crystal; space group; system; method; result; expt.
YZr2Co9; R3m; -; DFT-PBE; "lattice constant a 4.847 Å; lattice constant c 24.20 Å"; -
Ba3CoNbO7; Aea2; -; PBE+U; "lattice constant a 5.730 Å; lattice constant b 5.730 Å; lattice constant c 22.73 Å"; -
TaSn3Se8; P2/m; -; r²SCAN+D3(BJ); "lattice constant a 6.187 Å; lattice constant b 3.727 Å; lattice constant c 13.43 Å; density 6.266 g/cm³; mean distance to the nearest neighbour 2.649 Å; β of the conventional cell 90.54 °"; -
V5Cu4Ga4; I4/m; -; DFT-PBE; "lattice constant a 9.479 Å; lattice constant c 3.998 Å"; -
ordered SnS0.5Se1.5; P3m1; biaxially strained by +2% in the (0001) plane; PBE+D3(BJ); "lattice constant a 3.873 Å; lattice constant c 11.63 Å; density 5.566 g/cm³; mean distance to the nearest neighbour 2.708 Å; shortest distance from Sn to its first shell of neighbours 2.650 Å; longest distance from Sn to its first shell of neighbours 2.741 Å"; -
CaPbTi2O5S; Amm2; under 5 GPa; DFT-PBE; "lattice constant a 3.601 Å; lattice constant b 8.519 Å; lattice constant c 9.346 Å; density 5.271 g/cm³; mean distance to the nearest neighbour 2.013 Å; shortest distance from Ti to its first shell of neighbours 1.744 Å"; -
Sc3Co2Ge3; Cmcm; -; DFT-PBE; "lattice constant a 4.048 Å; lattice constant b 9.881 Å; lattice constant c 13.29 Å"; a = 4.078, b = 9.93, c = 13.243 Å (diffraction, on the paper's own axes)
VHI; P63/mmc; at 4 GPa; DFT-PBE; "lattice constant a 4.654 Å; lattice constant c 6.932 Å; density 4.569 g/cm³; mean distance to the nearest neighbour 2.051 Å; shortest distance from H to its first shell of neighbours 1.733 Å; longest distance from H to its first shell of neighbours 1.733 Å"; -
ordered Ge0.8Si0.2; Imma; biaxially strained by -1% in the (010) plane; DFT-PBEsol; "lattice constant a 3.998 Å; lattice constant b 3.939 Å; lattice constant c 27.70 Å; density 4.851 g/cm³; mean distance to the nearest neighbour 2.409 Å; shortest distance from Ge to its first shell of neighbours 2.391 Å"; -
Pt3SSe5; P3m1; -; rev-vdW-DF2; "lattice constant a 3.750 Å; lattice constant c 14.89 Å; density 9.267 g/cm³; mean distance to the nearest neighbour 2.514 Å"; -
CaF2-type PtGa2; -; -; DFT (r2SCAN); "lattice constant a 5.935 Å; density 10.63 g/cm³; mean distance to the nearest neighbour 2.570 Å"; a = 5.923 Å (cubic)
InGaZnO4; R3m; +2% biaxial strain in the (0001) plane; DFT-PBE; "lattice constant a 3.428 Å; lattice constant c 25.65 Å; density 5.991 g/cm³; mean distance to the nearest neighbour 2.017 Å; shortest distance from In to its first shell of neighbours 2.234 Å; longest distance from In to its first shell of neighbours 2.243 Å"; InGaZnO4 (R-3m): density = 6.1 g/cm³ (single crystal, epitaxial film, X-ray reflectivity)